Computed values

cubic Ba₂CaO₆Te (Fm3̄m) was studied in r2SCAN+rVV10, where its ρ equals 6.08 g/cm^3, its energy relative to the most stable decomposition products equals -99 meV/atom and its cohesion energy equals 5.34 eV atom⁻¹. Experiment gives it a density of 6.04 g/cm³ (perovskite-type, X-ray density).
monoclinic CFO₃Tl₃ (P2₁) was studied in r2SCAN+rVV10, where its ρ equals 8.30 g/cm^3, its energy relative to the most stable decomposition products equals -2 meV/atom and its cohesion energy equals 4.43 eV atom⁻¹.
The neutral N vacancy in hexagonal InNSc₂ (P6₃/mmc) (N-rich) was studied in r2SCAN, where its E_f equals 5.09 eV.
triclinic O₁₁V₆ (P1̄) was studied in r2SCAN+U, where its net spin moment equals 0.47 μB per atom.
The (001) surface of Y2Ru2Al (Immm) was studied in the study of adsorption in HSE06+D4 (starting from r2SCAN's structures), where its ΔE_ads of H (HSE06-D4) equals -0.78 eV.
rhombohedral GdI₆Sb (R3) was studied in r2SCAN+rVV10, where its ρ equals 5.12 g/cm^3, its energy relative to the most stable decomposition products equals 2 meV/atom and its cohesion energy equals 2.95 eV atom⁻¹.
Within r2SCAN, CsNi2As2 (C2/m) is found to have an elastic shear modulus of 23 GPa and an E of 59 GPa.
Within r2SCAN, the (112) facet of orthorhombic As₃Nb₄ (Cmcm) is found to have a work function φ of 4.23 eV.
Within RPBE, the (112) facet of tetragonal Pt₃Rh (I4/mmm) is found to have a H adsorption energy (RPBE) of -0.35 eV, a S adsorption energy (RPBE) of -1.663 eV and a hydrogen adsorption energy minus sulfur adsorption energy calculated with the RPBE functional of 1.31 eV.
rhombohedral K₂O₈S₂Sn (R3̄m) was studied in HSE06, where its computed Eg^dir equals 5.43 eV and its bandgap calculated with spin–orbit coupling (SOC) equals 5.17 eV.
tetragonal Ag₇Au₈F₃₂Mg (I422) was studied in PBE0, where its maximum local magnetic moment equals 0.07 Bohr magnetons and its magnetization equals 0.02 T.
Within r2SCAN, the (110) facet of cubic Mn₃Ni₁₂Sb (Im3̄m) is found to have a surface energy σ of 2.09 J/m2.
Within r2SCAN+rVV10, the (0001) facet of CaAl2Si2-type As₂BaCd₂ (P3̄m1) is found to have a surface energy σ of 0.66 J/m2.
Within r2SCAN, the (101̄2) facet of hexagonal Ge₂Ni₃Sr (P6₃/mmc) (no spin) is found to have a work function φ of 3.80 eV.
triclinic Fe₁₁O₁₂ (P1̄) was studied in HSE06, where its computed VBM–CBM gap equals 1.67 eV.
orthorhombic CoO₆Pt₃ (Cmmm) (u: Co 4.5) was studied in r2SCAN+U with 4.5 eV on Co, where its oxygen evolution overpotential η equals 0.79 V, its free energy change from *OH to *O equals 2.02 eV and its ΔG_OH* equals 0.55 eV.
tetragonal Be₈MoP₁₆Si₃Sn₄ (I4̄) was studied in HSEsol, where its ρ equals 3.52 g/cm^3 and its energy relative to the most stable decomposition products equals 106 meV/atom.
Within HSE06, monoclinic CdTe₃Zn₂ (Cc) is found to have a computed Eg^dir of 2.00 eV.
Within r2SCAN+rVV10, tetragonal NbPdTi₂ (P4/mmm) is found to have a ρ of 7.55 g/cm^3, an energy relative to the most stable decomposition products of 16 meV/atom, a cohesion energy of 5.59 eV atom⁻¹ and a total density of states (TDOS) at EF of 0.77 per eV per atom.
Within r2SCAN+U+rVV10, the (0001) facet of trigonal Ga₂Mn₂S₅ (P3̄m1) is found to have an ionisation energy of 5.02 eV.
Within r2SCAN, the (102̄) facet of monoclinic Bi₂CaSe₄ (P2/m) (remark: may be polar) is found to have a surface energy σ of 0.67 J/m2.
kutnohorite C₂CaMnO₆ was studied in r2SCAN, where its formation energy from the elements equals -2.09 eV atom⁻¹.
Within r2SCAN, Ga2Hf5N3 (R-3m) is found to have a ρ of 12.22 g/cm^3, an energy relative to the most stable decomposition products of 49 meV/atom, a cohesion energy of 6.53 eV atom⁻¹ and a total density of states (TDOS) at EF of 0.30 per eV per atom.
tetragonal AlAsO₄ (I4̄) was studied in r2SCAN, where its cell volume per atom equals 16.4 Å³/atom. As measured, AlAsO4 (P3121) has a volume of 13.68 Å³/atom (diffraction).